DFT results

compound	space group	theory	theoretical band gap Eg [eV]	expt.
trigonal CdSbAsO6	P312	HSE06	3.65	-
MgMoSi2	P4/mmm	r2SCAN+rVV10	0.00	-
rhombohedral InGa3O6	R3	HSE06	3.97	In0.5Ga1.5O3 (alloy, monoclinic beta-Ga2O3 type (dominant), C2/m): band gap = 4.55 eV (film)
monoclinic CuBSeS	Cc	r2SCAN	1.65	-
monoclinic K2SnBr6	P2_1/c	HSE06	2.81	-
trigonal PdH	P3m1	r2SCAN	0.00	PdH (Fm-3m): band gap = 0 eV (a metal, no gap)
D023 MgAg3	-	r2SCAN	0.00	-
K2Na(SCN)3	R3	r2SCAN	4.90	-
NaAlSiO4	I-4	r2SCAN	5.66	-
orthorhombic ScPtSi	Pnma	r2SCAN	0.00	-
monoclinic NiFeP2S2	P2_1/c	HSE06	0.12	-
K2Mg(CO3)2	R-3m	DD-r2SCANH	9.05	-
M'-YTaO4	P2/c	HSE06	5.76	optical gap = 5.1 eV (at an unstated temperature, from absorption and luminescence, on a powder)
orthorhombic HfAsI	Pmmn	HSE06	0.54	-
rhombohedral Hf3N2S	R3m	r2SCAN	0.00	-
rhombohedral K3SbSeS3	R3c	r2SCAN+rVV10	2.40	-